formula; space group; system; functional; remark; result; experiment
Ag2S; P212121; constrained to the Ag2Se lattice; MS2; -; theoretical bandgap energy 0.00 eV; unstrained Ag2S (monoclinic phase I (distorted anti-PbCl2 type), P21/c): band gap 0.9 eV (synchrotron IR transmission)
ordered Cs0.5Na2.5H2F; Cmmm; -; r²SCAN; -; "ε_∞ (isotropic average) 2.602; n_∞ (orientational average) 1.613"; -
InBiTe2; R3m; -; rSCAN; -; m_e* 0.23 m_0; -
ZrAgGe2; P4/nmm; -; HSE06; -; formation enthalpy -0.41 eV per atom; -
B4PAs2Sb; R3m; -; HSE06; -; formation enthalpy -0.02 eV per atom; -
HgAlSeI; P3m1; -; GGA-PBEsol; doubtful: it relaxed to a cell whose proportions differ from the given one's by over 8%; "softest optical mode frequency at q = 0 (negative if unstable) 19.15 cm⁻¹; ε_∞ (isotropic average) 6.166; n_∞ (orientational average) 2.483"; -
InGaF6; R-3; -; LDA; doubtful; directionally averaged hole effective mass (harmonic mean) 3.543 m_0; -
CuAlSn2O6; R3; at a pressure of 8 GPa; HSE06; doubtful; theoretical lowest direct band-gap energy E_dir 1.296 eV; -
AuBiIn; F-43m; -; BEEF-vdW; -; softest optical mode frequency at q = 0 (negative if unstable) 68.93 cm⁻¹; -
MgCuAl; Imma; at a pressure of 5 GPa; HSE06; -; theoretical bandgap energy 0.00 eV; -
TaSnS3Se; P3m1; -; r2SCAN+D3(BJ); -; softest optical mode frequency at q = 0 (negative if unstable) -67.77 cm⁻¹; -
LaGe2NbO8; I-4; -; GGA-PBEsol; -; "directionally averaged hole effective mass (harmonic mean) 1.389 m_0; arithmetic mean of the Voigt and Reuss shear moduli 58.15 GPa; E_VRH 158.0 GPa; c11 314.1 GPa; c12 165.5 GPa"; -
VCr3; Immm; -; WC; -; atomic volume 11.6 Å3/atom; -
TiPt6Pd; P4/mmm; under biaxial strain of -2% in the (001) plane; GGA-PBEsol; -; atomic volume 14.6 Å3/atom; -
Ti2V; Cmcm; -; HSE06; doubtful: the k-mesh, or the interpolation on it, may be too coarse; D(E) averaged from about 0.2 eV below to about 0.2 eV above E_F 0.761 states/eV per atom; -
Ba4CaSe5; I4/mmm; -; r²SCAN; -; "density 4.688 g/cm^3; average distance from each atom to its closest neighbor 3.166 Å; lattice parameter a 4.631 Å; unit cell dimension c 32.50 Å; ⟨d_NN⟩ (Se site, 6-fold coordination) 3.267 Å"; -
Rh4Bi4Se3S; R3; +1.6% uniaxial strain along [11-20], other dimensions held; MS0; -; theoretical lowest direct band-gap energy E_dir 0.858 eV; -
Rb3VO4; I-42m; -; r²SCAN; -; atomic volume 22.6 Å3/atom; -
AuCuAl2Se4; I-4; -; HSE06; -; theoretical bandgap energy 1.76 eV; -
B2 LuHg; -; -; GGA-PBEsol; -; "c44 46.61 GPa; ν (Hill average) 0.323; longitudinal sound speed in the polycrystalline material 3.055 km/s; polycrystalline shear wave velocity 1.564 km/s; elastic-constant Debye temperature T_D 182.9 K"; -
MgIn3Ga2O8; Imm2; -; r²SCAN; -; "density 6.140 g/cm^3; average distance from each atom to its closest neighbor 2.052 Å; lattice parameter a 6.113 Å; cell parameter along the b axis 6.392 Å; unit cell dimension c 8.807 Å; Ga–neighbour distance averaged over the 4 closest atoms 2.025 Å"; -
NbHfTaC3; Imm2; -; GGA-PBEsol; -; intrinsic resistivity at 300 K 17.6 μΩ cm; -
LaLuNb2O8; I-4; -; MVS; -; theoretical bandgap energy 4.69 eV; -
La2W4Pb2SiGeC2; I4mm; -; LAK; doubtful: it includes the strain energy of another functional's geometry; mixing enthalpy with respect to I4mm La2W4SiGe3C2 and I4mm La2W4Pb3SiC2 -40.89 meV per atom; -
RbInF2Cl2; P4/mmm; constrained to the CsInF2Cl2 lattice; RS-DDH; -; theoretical bandgap energy 6.64 eV; -
MgGa2Se2Te2; P1; -; PET-OMat-S (machine-learned potential); -; softest optical mode frequency at q = 0 (negative if unstable) 63.09 cm⁻¹; -
Ta3Ir; Pm-3n; -; MACE-MPA-0 (machine-learned potential); without LO-TO splitting; highest Γ-point phonon frequency 205 cm⁻¹; -
ZrNbGa2Sb2; P4mm; -; GGA-PBEsol; -; "D(E) averaged from about 0.2 eV below to about 0.2 eV above E_F 0.597 states/eV per atom; arithmetic mean of the Voigt and Reuss shear moduli 61.86 GPa; E_VRH 156.7 GPa; c11 157.8 GPa; c12 91.33 GPa; c13 84.44 GPa"; -
SnHg2Zn2Te5; R3m; -; PET-MAD-S 1.6 (machine-learned potential); -; atomic volume 34.2 Å3/atom; -
LiPdP; F-43m; -; GGA-PBEsol; -; "c44 32.36 GPa; Drude plasma energy ħω_p averaged over directions 7.237 eV; orientation-averaged ρλ product 7.235 10⁻¹⁶ Ω m²; ν (Hill average) 0.361; longitudinal sound speed in the polycrystalline material 5.153 km/s; polycrystalline shear wave velocity 2.404 km/s"; -
Ti3Au; P4/mmm; under biaxial strain of +1% in the (001) plane; BEEF-vdW; -; softest optical mode frequency at q = 0 (negative if unstable) 99.31 cm⁻¹; -
Fe2Co; Fd-3m; -; PBEsol+DMFT; -; "maximum dynamically screened moment of a d shell in the paramagnetic state 1.383 Bohr magnetons; largest equal-time local magnetic moment of any d shell 2.141 Bohr magnetons; quasiparticle mass renormalization 3.330"; -